Experiment gives AlN (P63mc) a formation enthalpy of -318 kJ/mol, or -1.65 eV/atom (hexagonal, 298.15 K).
Q: What does DFT (r2SCAN) give for wurtzite AlN (P63mc)?
A: The formation energy per atom is -1.62 eV per atom.

Task: estimate the r2SCAN0 result for calciotantite (CaTa$_4$O$_{11}$).
Answer: formation energy per atom -3.26 eV per atom

As measured, FeP4 (P21/c) has a band gap of 0.32 eV (monoclinic, 300 K, thermal gap, twice the resistivity activation energy, resistivity vs temperature).
Q: What does mBJ give for alpha-FeP$_4$ (P2$_1$/c, #14) (structure relaxed at the r²SCAN level)?
A: The calculated lowest direct bandgap is 1.51 eV.

Q: What does LAK give for half-Heusler MnIrSn?
A: The site-resolved spin magnetic moment of Mn is 4.04 μ_B.

Measurements on Mn3Sn (P63/mmc) find a bulk modulus of 64.5 GPa (hexagonal kagome, antiferromagnetic, single crystal, 300 K, resonant ultrasound spectroscopy).
Task: estimate the rVV10 result for intermetallic Mn$_3$Sn (P6$_3$/mmc, #194).
Answer: bulk modulus 144 GPa

Measurements on HfNiSn (F-43m) find a volume of 18.76 Å³/atom (diffraction).
Task: estimate the DFT (PBEsol) result for half-Heusler HfNiSn (F$\bar{4}$3m, #216).
Answer: V/N 18.4 A^3/atom

As measured, Mg2Si (Fm-3m) has a shear modulus of 47.6 GPa (Voigt average from measured stiffnesses), a Young's modulus of 117 GPa, a Poisson's ratio of 0.18, a C11 of 121 GPa (300 K) and a C12 of 22 GPa.
Q: What does r2SCAN+D4 give for antifluorite Mg$_2$Si?
A: The isotropic modulus of rigidity is 52.2 GPa, the polycrystalline Young's modulus E is 121 GPa, the Poisson's ratio (polycrystalline average) is 0.161, the elastic stiffness c11 is 130 GPa, the elastic stiffness c12 is 24.0 GPa and the elastic stiffness c13 is 24.0 GPa.

Task: estimate the DD-r2SCANH with spin-orbit coupling result for sillenite Bi$_{12}$TiO$_{20}$ (structure relaxed at the r²SCAN level).
Answer: calculated lowest direct bandgap 3.99 eV